Computed values

According to r2SCAN+U, Ti2O3 (Pbca) has a volume of 10.6 A^3/atom. As measured, Ti2O3 (R-3c) has a volume of 10.44 Å³/atom (diffraction).

According to Boltzmann equation in PET-OMAD, on a structure that the potential relaxed and DFT didn't, Tl2SiTe4 (P2_1/c) (temperature: 300) has an average phonon linewidth-to-frequency ratio at 300 K from the Boltzmann transport equation with a machine-learned interatomic potential of 8.26 %.

According to Boltzmann equation in PET-MAD, on a structure that the potential relaxed and DFT didn't, LiZr2Rh2CuSn2 (R3m) (temperature: 300) has a relative coherence contribution to the lattice thermal conductivity at 300 K (BTE, machine-learned potential) of 14.06 %, a fraction of the scattering of heat-carrying phonons arising from four-phonon (4ph) processes at 300 K in a Boltzmann transport calculation with a machine learning interatomic potential (MLIP) of 16.6 %, a Λ50 at 300 K (phonon BTE, MLIP) of 13.9 nm, a phonon thermal conductivity along a at 300 K from the BTE with MLIP force constants of 2.12 W/mK, a bb component of the lattice thermal conductivity tensor at 300 K (BTE with MLIP force constants) of 2.12 W/mK and a lattice thermal conductivity along the c axis at 300 K (BTE, MLIP) of 2.03 W/mK.

At the HSE level, KBaPb2Hf2TiTaS12 (P1) shows a calculated minimum direct band gap of 1.40 eV.

At the r2SCAN+U level, NiAlO2 (P21/m) shows a bulk modulus B0 of 177 GPa.

At the B3LYP level, Ag2AlBO4 (I-4) shows a magnetic moment per atom of 0.00 Bohr magnetons per atom.

According to HSE, SrCaMn2Bi2H2 (P4mm) has a magnetic moment per atom of 0.00 Bohr magnetons per atom.

According to r²SCAN, K3NaBaW3O12 (Ia-3) has a magnetic moment per atom of 0.00 Bohr magnetons per atom.

At the Boltzmann equation in PET-MAD, on a structure that the potential relaxed and DFT didn't level, La2NiO4 (I4/mmm) (temperature: 300) shows a relative coherence contribution to the lattice thermal conductivity at 300 K (BTE, machine-learned potential) of 4.17 %, a fraction of the scattering of heat-carrying phonons arising from four-phonon (4ph) processes at 300 K in a Boltzmann transport calculation with a machine learning interatomic potential (MLIP) of 7.9 %, a Λ50 at 300 K (phonon BTE, MLIP) of 7.9 nm, a phonon thermal conductivity along a at 300 K from the BTE with MLIP force constants of 8.55 W/mK, a bb component of the lattice thermal conductivity tensor at 300 K (BTE with MLIP force constants) of 8.55 W/mK and a lattice thermal conductivity along the c axis at 300 K (BTE, MLIP) of 2.19 W/mK.

According to HSE, SrSi4O9 (P-6c2) has a ΔHf of -2.96 eV/atom.

At the r²SCAN level, CaAlO(BO3) (C2/c) shows a ΔHf of -3.14 eV/atom.

At the r2SCAN+rVV10 level, HfTaTe (P4/nmm) shows a magnetic moment per atom of 0.00 Bohr magnetons per atom.